Task: estimate the r²SCAN result for MgHf3N4 [I4/mmm].
Answer: B0 255 GPa

Task: estimate the r²SCAN+U result for cubic Mn₂Ge₃O₈ [P4₃32].
Answer: B0 152 GPa

Task: estimate the r²SCAN result for orthorhombic MoBiO₄ [Cmcm].
Answer: B0 136 GPa

Q: What does r²SCAN give for wurtzite boron monophosphide [P6₃mc]?
A: The B0 is 170 GPa.
In experiments on BP (zinc blende, F-43m), the bulk modulus is 174 GPa (powder, 300 K, XRD in diamond anvil cell).

Q: What does r²SCAN give for hexagonal Nb₃MnS₆ [P6₃22]?
A: The B0 is 75 GPa.

Task: estimate the r²SCAN+rVV10 result for rhombohedral MgSb₂Se₄ [R-3m].
Answer: B0 39 GPa

Q: What does r²SCAN give for orthorhombic Sn₃In₂Pr₃ [Cmcm]?
A: The B0 is 61 GPa.

Task: estimate the r²SCAN result for monoclinic IrCo₂ [Cm].
Answer: B0 261 GPa

Q: What does r²SCAN give for monoclinic Zn₃PtSr₃ [C2/m]?
A: The B0 is 36 GPa.

Q: What does r²SCAN give for orthorhombic ThY₃As₄ [Cmmm]?
A: The B0 is 88 GPa.

Q: What does r²SCAN+rVV10 give for tetragonal ordered In₀.₇₅Al₀.₂₅P [I-42m]?
A: The B0 is 76 GPa.

Task: estimate the r²SCAN result for Ti4CrGe3 [I4/mcm].
Answer: B0 134 GPa

Task: estimate the r²SCAN result for rhombohedral TlZnLi₅ [R3m].
Answer: B0 27 GPa

Task: estimate the r²SCAN result for cubic Ru₃TiC [Pm-3m].
Answer: B0 288 GPa

Task: estimate the r²SCAN+rVV10 result for Ag2In2SeS3 [C2].
Answer: B0 58 GPa

Q: What does GGA-PBEsol give for monoclinic Nb₂Se [C2/m]?
A: The B0 is 134 GPa.

Task: estimate the r²SCAN result for orthorhombic Zr₂Ca₃O₇ [Cmc2₁].
Answer: B0 144 GPa

Task: estimate the r²SCAN result for orthorhombic RhZrGe [Pnma].
Answer: B0 178 GPa

Task: estimate the DFT-LDA result for cubic Al₇Mg [Fm-3m].
Answer: B0 78 GPa

Task: estimate the r²SCAN result for palmierite-type Nb₂Ba₃O₈ [R-3m].
Answer: B0 74 GPa

Task: estimate the r²SCAN+rVV10 result for monoclinic Sn₂CuAs₃ [Cc].
Answer: B0 66 GPa

Q: What does r²SCAN give for monoclinic Al₂Zn₃S₆ [Cm]?
A: The B0 is 54 GPa.

Task: estimate the r²SCAN result for monoclinic Th₂C₂As [C2/c].
Answer: B0 109 GPa

Task: estimate the r²SCAN+rVV10 result for orthorhombic PbInBa₂ [Amm2].
Answer: B0 27 GPa

Task: estimate the r²SCAN+rVV10 result for triclinic BaSi₇P₁₀ [P1].
Answer: B0 62 GPa

Q: What does r²SCAN+U give for CsTlMnCl4 [P4/nmm]?
A: The B0 is 23 GPa.

Task: estimate the r²SCAN result for monoclinic silver sulphite [P2₁/c].
Answer: B0 53 GPa

Q: What does r²SCAN give for monoclinic ordered CdGeAs₀.₅P₁.₅ [C2]?
A: The B0 is 70 GPa.

Q: What does r²SCAN+rVV10 give for tetragonal ZrSc₃O [P4/mmm]?
A: The B0 is 86 GPa.

Task: estimate the r²SCAN+rVV10 result for tetragonal AlCu₂BSe₄ [I-4].
Answer: B0 86 GPa

Task: estimate the r²SCAN result for trigonal RuBaTeO₆ [P312].
Answer: B0 98 GPa

Q: What does r²SCAN give for FeAg [P4/mmm]?
A: The B0 is 128 GPa.